Calculated properties

## gamma-WO3, under biaxial strain of +3% in the (001) plane
PBE results
longest distance from O to its first shell of neighbours: 2.111 Å
strain normal to the (001) plane: -4.104 %

## TiMoS2Se2 (Pm, No. 6)
PBE+D3(BJ) results
mean distance from the Ti site to its 6 nearest neighbours: 2.496 Å

## CsCl-type ZrCu
TPSS results
density of states within about 0.2 eV of the Fermi level: 1.370 states/eV per atom
mean Fermi velocity: 2.998 10⁵ m/s

## Y2Mn2O7 (Fd-3m), spins alternating (001) planes
PBE+U results
remark: doubtful: it includes the strain energy of another functional's geometry
energy relative to the ferromagnetic start: 40.42 meV per Mn atom

## HgZnSe2 (R3m), +2% biaxial strain in the (0001) plane
PBEsol results
lowest optical phonon at the zone centre (negative if imaginary): 32.01 cm⁻¹

## TaW3Mo2N6 (P3m1), +1.6% biaxial strain in the (0001) plane
r2SCAN results
strain normal to the (0001) plane: -1.056 %

## Co2PAs2Cl (P21, No. 4)
SevenNet-0 (machine-learned potential) results
formation energy: -0.32 eV per atom

## ordered Mg0.2Hg0.8Se0.6Te0.4 (R3m, No. 160)
PET-OMat-S (machine-learned potential) results
bulk modulus: 38 GPa

## La2ScNbO7 (Ama2, No. 40)
MACE-MPA-0 (machine-learned potential) results
bulk modulus: 112 GPa

## marcasite-type RuSb2, under biaxial strain of -1% in the (001) plane
B3LYP results
calculated band gap: 1.03 eV
lab value: unstrained RuSb2 (marcasite, Pnnm): band gap 0.29 eV (single crystal, electrical resistivity)

## rock-salt CsF, +4.5% biaxial strain parallel to (001), zero out-of-plane strain
r2SCAN results
calculated band gap: 5.74 eV
lab value: unstrained CsF (NaCl structure, Fm-3m): band gap 9.8 eV

## TiSi4C5 (Imm2, No. 44)
rSCAN results
calculated smallest direct gap: 1.544 eV

## SrTiGeO5 (P21/c, No. 14), under biaxial strain of +2.4% in the (001) plane
PBEsol results
lattice constant a: 6.952 Å
lattice constant b: 9.265 Å
lattice constant c: 7.208 Å
density: 4.564 g/cm³
mean distance to the nearest neighbour: 1.869 Å
shortest distance from Sr to its first shell of neighbours: 2.475 Å
lab value: SrTiGeO5 (P21/c): a = 6.785 Å (298 K, powder X-ray diffraction, on the paper's own axes)

## BaB2S4 (Cc, No. 9), +2.4% biaxial strain parallel to (100), zero out-of-plane strain
PBEsol+D3 results
energy relative to the unstrained cell: 7.824 meV/atom
mean in-plane stress, positive in tension: 2.405 GPa

## ordered Ge0.75Sn0.25 (C2/m, No. 12)
PET-OMat-S (machine-learned potential) results
remark: without LO-TO splitting
highest zone-center phonon: 259 cm⁻¹

## Ge2Sb2O5 (P-3m1, No. 164)
rev-vdW-DF2 results
volume: 14.7 Å³ per atom

## rhombohedral LaFeO3 (R-3c)
RPBE results
magnetic moment: 0.66 μB per atom
lab value: LaFeO3 (orthorhombic perovskite, Pnma): saturation moment per atom 0.0088 μB (single crystal, in a saturating field, weak ferromagnetic moment of canted antiferromagnet, bulk)

## PbSnCO (P3m1, No. 156)
LDA results
remark: without LO-TO splitting
highest zone-center phonon: 630 cm⁻¹

## W2MoN3 (P3m1), +1% biaxial strain in the (0001) plane
PBE results
strain normal to the (0001) plane: -0.707 %

## TiTaNbCo9 (P4mm), +2% biaxial strain in the (001) plane
PBE results
calculated band gap: 0.00 eV

## Mo4GaSe8 (F-43m), +1.6% biaxial strain in the (001) plane
HSE03 results
largest spin moment on one atom: 0.255 μB

## Zr3Si3N8 (R-3m), on the lattice of Ge3Si3N8
PBE results
electron effective mass: 0.44 electron masses

## InCuO (C2/c), at 2.5 GPa
r2SCAN results
volume: 17.2 Å³ per atom

## rock-salt BaS (Fm-3m, No. 225)
PBE results
Poisson's ratio (Hill average): 0.255
longitudinal speed of sound in a polycrystal: 4.188 km/s
transverse speed of sound in a polycrystal: 2.401 km/s
elastic Debye temperature: 247.2 K

## rhombohedral Al4C3 (R-3m), +1.5% biaxial strain in the (11-20) plane
PBEsol results
strain normal to the (11-20) plane: -0.748 %

## SrPbTi2O6 (P4mm)
MACE-MPA-0 (machine-learned potential) results
formation energy: -2.88 eV per atom

## Ge2ZrSiO6 (P4/mmm, No. 123)
SevenNet-0 (machine-learned potential) results
lowest optical phonon at the zone centre (negative if imaginary): -366.9 cm⁻¹

## Cs2NiO2 (I4/mmm, No. 139)
PET-OMat-S (machine-learned potential) results
volume: 27.2 Å³ per atom

## SiCl3 (C2/m, No. 12), under +4.5% shear between [010] and [100]
r2SCAN+D3(BJ) results
mean distance to the nearest neighbour: 2.030 Å
shortest distance from Cl to its first shell of neighbours: 2.028 Å
longest distance from Cl to its first shell of neighbours: 2.032 Å

## Mn6FeO8 (C2/m)
r2SCAN results
largest spin moment on one atom: 4.360 μB

## ordered K0.5Na0.5Cl (R-3m, No. 166)
HSE06@PBE results
calculated smallest direct gap: 6.238 eV

## ordered ThNBr0.5Cl0.5 (P21/m, No. 11), +3% biaxial strain parallel to (001), zero out-of-plane strain
PBEsol results
remark: doubtful
hole mass (harmonic mean over directions): 1.113 m_e